Calculations on YLaNa₂Te₂S₂ [P2/m] with vdW-DF2 yield a bulk modulus K of 30 GPa. Calculations on a S substitutional on O (next to 1 Hf, 2 La and 1 Sr) in HfLa₂SrO₆ [R3] (1 in 18) with HSE yield a lattice parameter a of 6.065 Å, a unit-cell parameter c of 15.43 Å, a ⟨d_NN⟩ (dopant site, 4-fold coordination) of 2.748 Å and a change in average atomic volume of 2.792 %. Calculations on a Te substitutional on S (site 2 of 2) in Al₂S₂ClBr [Cm] (1 in 12) with r²SCAN+D3(BJ) yield a lattice parameter a of 14.07 Å, a b-axis length of 3.700 Å, a unit-cell parameter c of 6.650 Å, a ⟨d_NN⟩ (dopant site, 3-fold coordination) of 2.616 Å and a change in average atomic volume of 2.893 %. With BEEF-vdW, we obtain for a (101̄0)-oriented surface of Ni₂Nb [P6₃/mmc] (4.1 Å film) (remark: doubtful: it includes the strain energy of another functional's geometry) an E_surf of 2.30 J/m². With HSE, we obtain for a Se substitutional on Cl (next to 2 Cd and 2 Sr) in CdPbSrO₂Cl₂ [Cm] (1 in 8) a substitution energy of 2.61 eV. With optB88-vdW, we obtain for a (100)-oriented surface of ZnSr₂PAs [Cmc2₁] (8.4 Å film) a VBM depth below vacuum of 3.37 eV. Calculations on NiSbAs [Pmn2₁] with GGA-PBEsol yield a minimum optical phonon frequency ω_min at the Γ point (imaginary modes negative) of 95.13 cm^-1. Calculations on InTeS₂ [R3̄m] with HSE yield a calculated electronic band gap of 0.00 eV. With r²SCAN+SOC, we obtain for an Au substitutional on Cu in SnCuTi₂ [P4/mmm] (1 in 8) a density of states within about 0.4 eV of the Fermi energy of 0.955 states/eV per atom. Calculations on Al₄NiRu₄Ge [Cm] with r²SCAN yield a density of states within about 0.4 eV of the Fermi energy of 0.277 states/eV per atom and a mixing enthalpy with respect to C2/m Ru₄NiGe₅ and C2/m Ru₄NiAl₅ of -61.58 meV atom⁻¹. With r²SCAN+rVV10, we obtain for a neutral Ni vacancy (next to 11 Ni and 1 Si) in Ni8Si [I4/mmm] (27-atom cell) a density of states within about 0.4 eV of the Fermi energy of 1.000 states/eV per atom, a spin polarization near the Fermi level of -56.40 %, a cell spin magnetic moment of 11.2 μB and a largest local spin magnetic moment μ_spin of 0.588 μB. With r²SCAN+rVV10, we obtain for a neutral W antisite on the Te site (site 3 of 3) in Mo₃WSe₅Te₃ [Pm] (24-atom cell, from the pure elements) a formation energy of 5.21 eV. Calculations on K₄Si₂AsP₃ [Cm] with GGA-PBEsol yield a bulk modulus K of 26 GPa. With HSE, we obtain for an In substitutional on Ta in α-Ta₂C (1 in 18) a density of states within about 0.4 eV of the Fermi energy of 0.205 states/eV per atom. With r²SCAN+rVV10, we obtain for a Fe substitutional on Ti in SnTi₃ [Pm3̄m] (1 in 24) a density of states within about 0.4 eV of the Fermi energy of 0.976 states/eV per atom, a spin polarization near the Fermi level of 2.33 %, a cell spin magnetic moment of 2.342 μB and a largest local spin magnetic moment μ_spin of 2.818 μB. Calculations on a (100)-oriented surface of Cd₅S₄Te [I4̄m2] (6.3 Å film) with HSE12 yield a calculated electronic band gap of 2.22 eV. Experimentally, CdS0.8Te0.2 (alloy) has an optical gap of 2.0 eV (film, direct allowed transition, Tauc plot). Calculations on a (001)-oriented surface of scheelite-type MoCaO₄ [I4₁/a] (11.3 Å film) with HSE yield a calculated minimum direct band gap of 4.787 eV. Experimentally, bulk MoCaO4 (tetragonal scheelite, I41/a) has a band gap of 3.79 eV (powder, UV-vis diffuse reflectance). Calculations on a neutral native Ru interstitial in Ir₃RuCa₂Si₄ [P4̄m2] (40-atom cell) with r²SCAN yield a displacement d_max of the most displaced host atom of 0.922 Å. With r²SCAN+D3(BJ)-ATM, we obtain for a (100)-oriented surface of InIr₂Nb₂ [P4/mbm] (11.5 Å film) an E_surf of 2.62 J/m². Calculations on GaIn₃Sc₂N₆ [C2/m] with HISS+SOC yield a calculated electronic band gap of 2.10 eV. Calculations on AgPd₅Si [P4/mmm] with MS1 yield a density of states within about 0.4 eV of the Fermi energy of 0.585 states/eV per atom. Calculations on Cu₁₀Zr₅Hf [I4/mmm] with r²SCAN yield a mass density of 8.413 g/cm^3, an average nearest-neighbor distance of 2.674 Å, a lattice parameter a of 4.594 Å, a unit-cell parameter c of 23.76 Å, an average distance from Zr to its 9 nearest neighbors of 2.793 Å and an average distance from Hf to its 9 nearest neighbors of 2.749 Å. With LDA+U, we obtain for a Zn substitutional on Ta in TaKO₃ [Pm3̄m] (1 in 8) a cell spin magnetic moment of 2.917 μB and a largest local spin magnetic moment μ_spin of 0.260 μB. With HSE, we obtain for a neutral W vacancy in W2Al5 [P4/mbm] (42-atom cell, W-rich) (remark: doubtful: it includes the strain energy of another functional's geometry) a formation energy of 1.15 eV. Calculations on a (101̄0)-oriented surface of Sn₃Pt₂Sc₃ [P6̄2m] (6.4 Å film) with GGA-PBEsol yield an E_surf of 1.54 J/m². Calculations on Pd substituting for Ni in NiAlGe [F-43m] (1 in 8) with HSE12s yield a density of states within about 0.4 eV of the Fermi energy of 0.257 states/eV per atom. Calculations on a (101̄0)-oriented surface of hexagonal Laves phase ReBe₂ (7.5 Å film) with HSE yield a calculated electronic band gap of 0.00 eV. Calculations on W substituting for Ti (14-fold site) in Ti3MnRh2 [P4/mmm] (1 in 12) with r²SCAN yield a density of states within about 0.4 eV of the Fermi energy of 0.823 states/eV per atom. With r²SCAN+D3(BJ), we obtain for V₂CAs₂ [R3̄m] a calculated electronic band gap of 0.00 eV. Calculations on NiPt₂CoFe₆ [P4mm] with r²SCAN yield an atomic volume of 12.5 Å³ per atom. With r²SCAN+D3(BJ), we obtain for a two-dimensional structure of RhClI₂ [C2/m] (2 layers) an energy of cleavage of 0.23 J/m². Calculations on Cd₃Mg₂Se₂Te₃ [F222] with HSE yield a lattice parameter a of 4.496 Å, a unit-cell parameter c of 31.69 Å, a mass density of 4.803 g/cm^3, an average nearest-neighbor distance of 2.733 Å and an average distance from Se to its 4 nearest neighbors of 2.685 Å.